Task: estimate the LDA result for the RbZnI₃ (001) surface (C2/m, monoclinic) (slab thickness = 17.5 Å) (remark: doubtful: it includes the strain energy of another functional's geometry).
Answer: specific surface energy 0.09 J/m2

Q: What does r²SCAN give for the ZrCoSi (100) surface (P4/nmm, tetragonal) (slab thickness = 13.0 Å)?
A: The mean nearest-neighbor separation is 2.416 angstrom, the height difference between the highest and lowest nuclei in the film is 11.44 angstrom and the smallest interatomic separation is 2.237 angstrom.

Q: What does PBEsol give for the Cu₈Si (100) surface (I4/mmm, tetragonal) (slab thickness = 11.3 Å)?
A: The calculated energy band gap is 0.00 eV.

Task: estimate the PBEsol result for KAlSe₂ (C2/c, monoclinic).
Answer: ρ_calc 3.198 g/cm^3, mean nearest-neighbor separation 2.631 angstrom, lattice parameter along the a axis 8.031 angstrom, lattice constant b 10.95 angstrom, c-axis length 6.074 angstrom and β (conventional cell) 119.4 °

Task: estimate the MACE-MPA-0 (machine-learned potential) result for NbPt₂ (I4/mmm, tetragonal).
Answer: formation enthalpy -0.67 eV atom⁻¹

Q: What does r²SCAN give for the Cs₂PbF₂Cl₂ (100) surface (I4/mmm, tetragonal) (slab thickness = 9.7 Å)?
A: The valence band maximum below the vacuum level is 5.56 eV.

Q: What does rev-vdW-DF2 give for the (10-10) surface of BaGa5 (P6/mmm) (7.9 Å film)?
A: The vacuum work function is 4.16 eV.

Task: estimate the r²SCAN result for the MgZnTe₂ (110) surface (I4̄2d, tetragonal) (slab thickness = 20.0 Å).
Answer: electron affinity χ 3.19 eV

Q: What does PBEsol+D3(BJ) give for the Bi₃SeS₃ (010) surface (P2₁/m, monoclinic) (slab thickness = 9.6 Å)?
A: The density of states within about 0.2 eV of the Fermi energy is 0.175 states/eV per atom.

Task: estimate the PBEsol result for NbIr2Cu (I4/mmm).
Answer: density of states within about 0.4 eV of the Fermi energy 0.615 states/eV per atom, G_VRH 114.1 GPa, isotropic Young's modulus in the Voigt–Reuss–Hill (VRH) scheme 301.7 GPa, c11 378.7 GPa, c12 211.3 GPa and c13 245.0 GPa

Q: What does HSE06 give for La incorporated on the Sr sublattice (La_Sr) in Sr₃Ni₄Sb₄ (I4̄2m, tetragonal) (1 out of 9)?
A: The density of states within about 0.4 eV of the Fermi energy is 0.420 states/eV per atom.

Task: estimate the PBEsol result for the CdCN₂ (110) surface (I4̄2d, tetragonal) (slab thickness = 10.3 Å).
Answer: electron affinity χ 3.79 eV

Task: estimate the HSE06 result for In incorporated on the Sn sublattice (In_Sn) (site 4 of 8) in AuCuSn₂ (P3m1, trigonal) (1 out of 24).
Answer: density of states within about 0.4 eV of the Fermi energy 0.291 states/eV per atom

Task: estimate the HSE12s result for Ag2RhCl6 (R-3).
Answer: density of states within about 0.4 eV of the Fermi energy 0.816 states/eV per atom

Task: estimate the r²SCAN result for a neutral Te-site vacancy (V_Te) (site 1 of 5) in Sn₂Ge₅Se₂Te₅ (Cm, monoclinic) (calculated in a cell of 42 atoms).
Answer: average outward breathing displacement of the defect's nearest neighbours -0.201 angstrom and maximum host-atom displacement 0.998 angstrom

Q: What does PBEsol give for a neutral Se-on-Cd antisite (site 4 of 5) in Mg2Cd5Se2Te5 (Cm) (42-atom cell, from the pure elements) (remark: doubtful: it relaxed to a cell whose proportions differ from the given one's by over 8%)?
A: The E_f is 2.03 eV.

Experiment gives CdO (Fm-3m) a volume of 12.94 Å³/atom (diffraction).
Q: What does HSE06 give for wurtzite CdO?
A: The mean atomic volume is 16.3 Å³/atom.

Task: estimate the PET-OMat-S (machine-learned potential) result for TaRhCoZn (I4̄m2, tetragonal).
Answer: bulk modulus 208 GPa

Task: estimate the PBEsol result for LaCu2P2 (P4/nmm).
Answer: mean atomic volume 16.2 Å³/atom

Q: What does r²SCAN give for Cu₂GeTe₃ (Cm, monoclinic)?
A: The lattice parameter along the a axis is 7.315 angstrom, the lattice constant b is 12.65 angstrom and the c-axis length is 4.289 angstrom.

Q: What does PBEsol give for the Ni₂HfGe₂ (100) surface (I4/mmm, tetragonal) (slab thickness = 5.7 Å)?
A: The vacuum work function is 4.60 eV.

Task: estimate the r²SCAN result for the Mg₄Rh₅Ge (110) surface (P4/mmm, tetragonal) (slab thickness = 8.6 Å).
Answer: vacuum work function 4.37 eV

Task: estimate the r²SCAN result for the CaCuBi (010) surface (Pnma, orthorhombic) (slab thickness = 11.5 Å).
Answer: valence band maximum below the vacuum level 3.67 eV

Q: What does r²SCAN+SOC give for Hf₂Si (P6̄2m, hexagonal)?
A: The density of states within about 0.4 eV of the Fermi energy is 0.483 states/eV per atom.

Q: What does HSE06 give for the (001) surface of RhPt2Bi4 (C2/m) (12.1 Å film)?
A: The vacuum work function is 4.25 eV.

Q: What does PBEsol give for the LiCaBi (010) surface (Pnma, orthorhombic) (slab thickness = 11.7 Å)?
A: The calculated energy band gap is 0.45 eV.

Task: estimate the PBEsol result for the KHS (112̄0) surface (R3m, rhombohedral) (slab thickness = 7.4 Å).
Answer: electron affinity χ 1.73 eV

When undoped WO3 (phase not stated) is measured, the band gap is 2.8 eV (indirect, approximate).
Q: What does HSE06 give for Hf incorporated on the W sublattice (Hf_W) in tetragonal WO₃ (P4/nmm, tetragonal) (1 out of 8)?
A: The calculated largest energy gap near the Fermi level is 2.216 eV and the calculated energy gap between occupied and unoccupied states is 0.000 eV.

Q: What does HSE06 give for the IrSbP (001) surface (P2₁/c, monoclinic) (slab thickness = 5.8 Å)?
A: The calculated energy band gap is 0.00 eV.

Q: What does r²SCAN give for the (11-20) surface of MnFe2Co (P-6m2) (7.3 Å film) (remark: doubtful)?
A: The specific surface energy is 1.60 J/m2.

Task: estimate the PBEsol result for the (100) surface of Ni4Cu3Al (I4/mmm) (3.6 Å film).
Answer: specific surface energy 2.24 J/m2

Q: What does PBEsol give for ZrRh₃Zn₂ (P3̄m1, trigonal)?
A: The mean atomic volume is 14.4 Å³/atom.